First-principles data

α-Li₂O, under biaxial strain of +3.6% in the (110) plane, other dimensions fixed by WC (remark: without LO-TO splitting) => highest Γ-point phonon frequency 503 cm⁻¹; vs measured: unstrained Li2O (antifluorite, Fm-3m): highest zone-centre phonon = 520 cm⁻¹ (powder, Raman spectroscopy)
CdI2-type SnSe₂ by LDA => softest optical mode frequency at q = 0 (negative if unstable) 135.0 cm⁻¹
Ca₂SiCO₆ (R32, no. 155) by LDA => calculated direct band gap 3.847 eV
ZrHf₃O₈ (Immm, no. 71) by B3LYP => calculated direct band gap 5.726 eV